| compound | symmetry | system | experiment | method | remark | result |
|---|---|---|---|---|---|---|
| HfNiBi2 | P3m1 | - | - | LDA | - | energy of formation -0.09 eV per atom |
| half-Heusler TiIrSb | - | - | - | r²SCAN | - | net moment 0.00 μB per atom |
| BiCuO3 | R3c | - | - | r²SCAN | - | net moment 0.00 μB per atom |
| SrCuSn2Ge | I4mm | - | - | anisotropic Eliashberg theory in PBEsol | - | superconducting temperature by anisotropic Eliashberg theory 0.0 K |
| D022 NbAl3 | I4/mmm | - | - | PBEsol | - | phonon-limited resistivity at 300 K along the best direction 19.58 μΩ cm; ratio of the highest to the lowest resistivity by direction 1.22; resistivity at 300 K of a square wire 8 nm wide 71.8 μΩ cm; product of density and phonon-limited resistivity at 300 K 101.7 μΩ cm g/cm³ |
| La2Ir3Ge4 | Cmcm | - | - | r²SCAN | - | density 10.77 g/cm³; energy above competing phases 4 meV/atom; cohesive energy 5.85 eV/atom; states at Fermi level 0.49 per eV per atom |
| Ac3GaO6 | Cmc21 | - | - | r²SCAN | - | energy of formation -3.29 eV per atom |
| SrAs2O6 | P-31m | - | - | r2SCAN+rVV10 | - | density 4.99 g/cm³; energy above competing phases -97 meV/atom; cohesive energy 4.79 eV/atom |
| Li3In2 | R-3m | - | - | r²SCAN | - | density 4.39 g/cm³; energy above competing phases -7 meV/atom; cohesive energy 2.28 eV/atom; states at Fermi level 0.20 per eV per atom |
| marcasite-type OsP2 | Pnnm | temperature: 300 | - | Boltzmann equation in r2SCAN | - | mean lattice thermal conductivity in r2SCAN at 300 K 39.1 W/(m K); lattice thermal conductivity in its worst direction at 300 K by the Boltzmann equation in r2SCAN 37.70 W/(m K); ratio of the best direction's lattice thermal conductivity to the worst's at 300 K by the Boltzmann equation in r2SCAN 1.07; mean width of the phonons, as a share of their frequency, at 300 K by the Boltzmann equation in r2SCAN 0.5 %; share of the lattice thermal conductivity that is tunnelling between modes at 300 K by the Boltzmann equation in r2SCAN 0.0 % |
| CaAl2Se4 | Cccm | - | - | G0W0 from r2SCAN | - | calculated excess of the least direct gap over the band gap by G0W0, before the exciton 0.09 eV |
| ScPtGa5 | P4/mmm | - | - | PBEsol | - | phonon-limited resistivity at 300 K along the best direction 15.89 μΩ cm; ratio of the highest to the lowest resistivity by direction 2.42; resistivity at 300 K of a square wire 8 nm wide 25.3 μΩ cm |
| AlAs | - | - | smallest direct gap 3.14 eV (zincblende, 300 K, transmission) | r²SCAN | - | calculated least direct gap 2.63 eV |
| TlTe | I4/mcm | - | formation enthalpy -45 kJ/mol (at 298 K, by electromotive force measurements) | r2SCAN+rVV10 | - | energy of formation -0.28 eV per atom |
| Tb2W2C3 | C2/m | - | - | r²SCAN | 4f moments left out | net moment 0.00 μB per atom |
| Hg3(BO3)2 | R-3c | - | volume 13.55 Å³/atom (293 K, diffraction) | r2SCAN+rVV10 | - | volume 13.2 Å³ per atom |
| MgGa2SiN4 | Pmn21 | - | - | r²SCAN | - | net moment 0.00 μB per atom |
| Hf6CoTe2 | P-62m | - | - | r2SCAN+rVV10 | - | spin polarisation of the current, negative for the minority spin 0.0 %; root-mean-square Fermi velocity 4.27 10⁵ m/s; lowest plasma frequency of any direction 1.33 eV; resistivity times mean free path 18.5 10⁻¹⁶ Ω m²; resistivity times mean free path, along the best axis 6.9 10⁻¹⁶ Ω m²; resistivity times mean free path, along the worst axis 113.4 10⁻¹⁶ Ω m² |
| LaTiO3F | Cmc21 | - | - | HSE06 | - | calculated band gap 4.71 eV |
| Ru2BeO | P3m1 | NM calculation | - | r²SCAN | - | energy of formation -1.33 eV per atom |
| ordered Hf0.5Zr0.5SnO4 | P2 | - | - | HSE06 | - | calculated band gap 4.88 eV |
| LaMgAsI2 | P2/m | - | - | r2SCAN+rVV10 | - | net moment 0.00 μB per atom |
| Ba2Cd | I4/mmm | - | volume 46.23 Å³/atom (diffraction) | r2SCAN+rVV10 | - | volume 45.9 Å³ per atom |
| Cs3K9O4I4 | P4/mmm | - | - | r2SCAN+rVV10 | - | volume 31.9 Å³ per atom |
| Zr5Pb3P | P63/mcm | - | - | PBEsol, at 300 K with vibrations | - | volume at 300 K with vibrations by PBEsol 21.46 Å³ per atom |
| SrCo2P2 | I4/mmm | - | - | PBEsol | - | energy of formation -0.91 eV per atom |
| Cd2(O2)F2 | P21/c | - | - | r²SCAN | - | density 6.31 g/cm³; energy above competing phases 98 meV/atom; cohesive energy 3.17 eV/atom |
| PbHfSe3 | Pnma | - | - | r2SCAN+rVV10 | - | calculated band gap 1.17 eV |
| rhombohedral InSe | - | - | density 5.59 g/cm³ (rhombohedral) | r2SCAN+rVV10 | - | density 5.47 g/cm³; energy above competing phases -42 meV/atom; cohesive energy 3.33 eV/atom |
| GaGeTe2 | R3m | - | - | r2SCAN+rVV10 | - | net moment 0.00 μB per atom |
| LuGaSiO5 | Pbam | - | - | r²SCAN | - | density 7.20 g/cm³; energy above competing phases 87 meV/atom; cohesive energy 6.22 eV/atom |
| NaMg2Au4 | I4/mmm | - | - | r²SCAN | - | energy of formation -0.45 eV per atom |